Calculated properties

We ran r2SCAN+U on Ta$_3$HfCu$_3$O$_{11}$ [Cc] and found that its V/N is 11.9 Å^3/atom.
We ran r2SCAN meta-GGA on AuCu$_9$Ca$_2$ [P$\bar{6}$m2] and found that its phonon-limited resistivity at 300 K along the most conductive direction (r2SCAN) is 4.70 μΩ·cm, its r2SCAN electrical resistivity anisotropy ratio (max/min) is 2.04, its ρ$_{ph}$(77 K) from Ziman's formula with r2SCAN is 1.25 μΩ·cm, its r2SCAN relative temperature coefficient of the electron-phonon resistivity, d(ln ρ)/dT, at 300 K is 0.355 % per K, its Drude relaxation time at 300 K (r2SCAN) is 18.3 fs and its ħω_p (r²SCAN) is 6.13 eV.
We ran r2SCAN, for the best-conducting or the mean polarisation on Ir$_3$RuO$_8$ [Immm] (remark: above a zero of ε1 at 1.95 eV that is too damped to count) and found that its energy of the first plasmon for the polarisation of highest conductivity or averaged over polarisations is 8.70 eV.
We ran r2SCAN meta-GGA on RhGe [Pnma] and found that its heat of formation is -0.56 eV per atom. Experiment gives it a formation enthalpy of -113.8 kJ/mol, or -0.5897 eV/atom (direct synthesis calorimetry).
When KH [Cmcm] is calculated with r2SCAN meta-GGA, the V/N is 21.0 Å^3/atom. Measurements on KH (Fm-3m) find a volume of 23.15 Å³/atom (diffraction).
When Ge$_2$Te$_3$ [P$\bar{3}$1m] is calculated with Boltzmann transport with scattering in proportion to the density of states (r2SCAN's bands fitted to HSE06's, with spin-orbit coupling), the thermopower at 600 K for electron doping of 10²¹ cm⁻³ in the DOS scattering model is -16 μV K⁻¹ and the thermopower at 600 K for hole doping of 10²¹ cm⁻³ in the DOS scattering model is 21 μV K⁻¹.
When Ti$_2$HfSrO$_7$ [I$\bar{4}$m2] is calculated with r2SCAN meta-GGA, the net spin moment is 0.00 μ_B/atom.
We ran r2SCAN meta-GGA on Nb$_2$SrO$_4$ [Pbcm] and found that its heat of formation is -2.89 eV per atom.
We ran r2SCAN meta-GGA on Ta$_2$YO$_5$N [Pc] and found that its net spin moment is 0.00 μ_B/atom.
We ran r2SCAN with spin-orbit coupling on AuTlO$_2$ [Imma] and found that its E$_{inv}$ (r2SCAN, negative for inverted bands) is 0.83 eV.
We ran AMSET (on HSE06's bands) on Pb$_4$CaTe$_5$ [C2/m] (wavelength: 850, thickness: 600, diameter: 5, bias: 1.2, gap: HSE06, bands: hse06) and found that its μ$_n$ (photodiode) is 223.3 cm²/Vs and its μ$_p$ in the photodiode is 263.7 cm²/Vs.
We ran a learned potential, at 300 K with vibrations, on a structure that the potential relaxed and DFT didn't on Sc2ZrS5 [C2/m] and found that its volume at 300 K from a machine-learned potential including vibrational effects is 21.81 Å^3/atom.